Computed values

MACE-MPA-0 (machine-learned potential) gives BaLuO₆I (#149) (+3% equibiaxial strain in (0001), other strain components zero) (remark: without LO-TO splitting) a maximum zone-center phonon frequency (no LO-TO splitting) of 644 1/cm. EAM (force field) gives Ta6NiPt3 (Amm2) (remark: without LO-TO splitting) a maximum zone-center phonon frequency (no LO-TO splitting) of 171 1/cm. GGA-PBEsol predicts that Pd₂AuIn₄ (#12) (remark: doubtful: the k-mesh, or the interpolation on it, may be too coarse; without LO-TO splitting) has a maximum zone-center phonon frequency (no LO-TO splitting) of 168 1/cm. r²SCAN gives PbSi₃Ge₄ (#160) (ε_biax = -1.5% in the (0001) plane) (remark: without LO-TO splitting) a maximum zone-center phonon frequency (no LO-TO splitting) of 396 1/cm. HSE gives Ba₂VO₄ (#139) (+3% equibiaxial strain in (100), other strain components zero) (remark: without LO-TO splitting) a maximum zone-center phonon frequency (no LO-TO splitting) of 580 1/cm. PET-OMat-S (machine-learned potential) gives CaCuGe (P4/nmm) (remark: without LO-TO splitting) a maximum zone-center phonon frequency (no LO-TO splitting) of 209 1/cm. GGA-PBEsol predicts that PbSnSSe (#160) (under uniaxial strain of +1.6% in the [1-100] direction, other dimensions fixed) (remark: doubtful: the cells may differ in a second way, such as a distortion that only some of them made, so their differences needn't come from the stated change; without LO-TO splitting) has a maximum zone-center phonon frequency (no LO-TO splitting) of 221 1/cm. When unstrained Mg2GeO4 (Fd-3m) is measured, the highest zone-centre phonon is 777 cm⁻¹ (powder, Raman). HISS predicts that Mg₂GeO₄ (#74) (ε_[001] = +2%, uniaxial) (remark: without LO-TO splitting) has a maximum zone-center phonon frequency (no LO-TO splitting) of 843 1/cm. PET-OMat-S (machine-learned potential) gives ordered LaP₀.₂₅As₀.₂₅Sb₀.₅ (#10) (ε_[001] = +1%, uniaxial) (remark: without LO-TO splitting) a maximum zone-center phonon frequency (no LO-TO splitting) of 198 1/cm. HSE predicts that PdTe2 (P-3m1) (remark: without LO-TO splitting) has a maximum zone-center phonon frequency (no LO-TO splitting) of 188 1/cm. PET-OMat-S (machine-learned potential) gives Pd₃PtAg₂S₆ (#164) (pressurized to 4 GPa) (remark: without LO-TO splitting) a maximum zone-center phonon frequency (no LO-TO splitting) of 347 1/cm. GGA-PBEsol predicts that Sb₂O₅ (#43) (remark: without LO-TO splitting) has a maximum zone-center phonon frequency (no LO-TO splitting) of 833 1/cm. r²SCAN predicts that ScAlN2 (R3m) (at 6 GPa) (remark: without LO-TO splitting) has a maximum zone-center phonon frequency (no LO-TO splitting) of 737 1/cm. GGA-PBEsol gives Ga₄AsBi₃ (#215) (remark: without LO-TO splitting) a maximum zone-center phonon frequency (no LO-TO splitting) of 210 1/cm. HSEsol predicts that ordered Ba₀.₅Ca₀.₅ZnGe (#164) (remark: without LO-TO splitting) has a maximum zone-center phonon frequency (no LO-TO splitting) of 222 1/cm. When Si0.5Ge0.5 (diamond-type random alloy, Fd-3m) is measured, the highest zone-centre phonon is 490 cm⁻¹ (film, 300 K, Raman scattering). GGA-PBEsol gives ordered Si₀.₅Ge₀.₅ (#156) (remark: without LO-TO splitting) a maximum zone-center phonon frequency (no LO-TO splitting) of 462 1/cm. SevenNet-l3i5 (machine-learned potential) predicts that Sc₅Co₄Ni (#123) (ε_[100] = +0.8%, uniaxial) (remark: without LO-TO splitting) has a maximum zone-center phonon frequency (no LO-TO splitting) of 292 1/cm. HSE predicts that RbNa₂AgO₂ (#58) (remark: without LO-TO splitting) has a maximum zone-center phonon frequency (no LO-TO splitting) of 560 1/cm. r²SCAN gives CsAcO₂ (#194) (remark: without LO-TO splitting) a maximum zone-center phonon frequency (no LO-TO splitting) of 401 1/cm. HSE predicts that TaB (Cmcm) (-0.8% biaxial strain in the (001) plane) (remark: without LO-TO splitting) has a maximum zone-center phonon frequency (no LO-TO splitting) of 609 1/cm. r²SCAN gives SrAu₂GaSn (#44) (remark: without LO-TO splitting) a maximum zone-center phonon frequency (no LO-TO splitting) of 208 1/cm. SOGGA predicts that Na₂GeN₂ (#139) (ε_biax = +0.75% in the (100) plane) (remark: without LO-TO splitting) has a maximum zone-center phonon frequency (no LO-TO splitting) of 948 1/cm. GFN1-xTB (tight binding) predicts that Ga2Al2As3Sb (Cmm2) (+3% uniaxial strain along [010], other dimensions held) (remark: without LO-TO splitting) has a maximum zone-center phonon frequency (no LO-TO splitting) of 315 1/cm. In the lab, CuS (P63/mmc) shows a highest zone-centre phonon of 475 cm⁻¹ (film, Raman spectroscopy). HSE06+D3(BJ) predicts that CuS (#59) (remark: without LO-TO splitting) has a maximum zone-center phonon frequency (no LO-TO splitting) of 324 1/cm.